How well do first-principles methods describe BaYAgSe3 (Cmcm)?

Volume: calculated: DFT (LDA) 25.17 Å³/atom; DFT (r2SCAN) 27.23 Å³/atom; r2SCANh 27.19 Å³/atom; WC 26.17 Å³/atom; hybrid DFT (HSE06) 27.18 Å³/atom; MACE-MPA-0 (machine-learned potential) 27.61 Å³/atom; DFT (PBEsol) 25.92 Å³/atom; the RPA on the volume (on r2SCAN's orbitals) 26.68 Å³/atom; PET-OMAD-S (machine-learned potential) 26.01 Å³/atom; PET-MAD-S 1.6+D3(BJ) (machine-learned potential) 26.69 Å³/atom; GAM 29.16 Å³/atom; DFT (PBE) 27.47 Å³/atom; HSEsol 26.13 Å³/atom; r2SCAN+D3(BJ) 26.64 Å³/atom | lab: 26.36 Å³/atom (diffraction)